Computed values

Nb3S4Se2, 2D sheet | GFN1-xTB (tight binding) | DOS near EF (about ±0.2 eV) 1.519 states/eV per atom
PtNi (space group P-6m2), uniaxial [0001] strain of +1.2% | DFT (LDA) | average volume per atom 13 Å3/atom
h-boron nitride (space group P63/mmc) | GW (G₀W₀@PBE) | calculated bandgap energy 5.1 eV [experiment: optical gap 5.9 eV (hexagonal (hBN), electron energy loss spectroscopy)]
indium monotelluride (space group P63/mmc), fixed InSe cell | rev-vdW-DF2 (remark: without LO-TO splitting) | top zone-centre optical mode 232 1/cm